Computed values

| formula | space group | case | measured | functional | volume [Å³/atom] |
|---|---|---|---|---|---|
| LiGe2 | R-3m, #166 | +3% [0001] uniaxial strain | - | PET-MAD-S 1.6 (machine-learned potential) | 20.6 |
| LaRuPbSi | P2_1/m, #11 | -1% [010] uniaxial strain | - | PBEsol | 21.8 |
| Sn3S | P6_322, #182 | - | - | PBEsol | 26.5 |
| AgPS | Pnma, #62 | - | - | TM | 20.1 |
| Ba2IrO4 | I4/mmm, #139 | +0.8% (100) biaxial strain | - | PET-MAD-S 1.6 (machine-learned potential) | 15.5 |
| KLiCrO4 | I-4 | - | KLiCrO4 (Pna21): volume 15.01 Å³/atom (diffraction) | HSE06 | 17.7 |
| Hg2MgSeTe2 | P3m1, #156 | - | - | LDA | 30.7 |
| TaNbNi2Si2 | Pmn2_1, #31 | - | - | PET-MAD-S 1.6 (machine-learned potential) | 13.3 |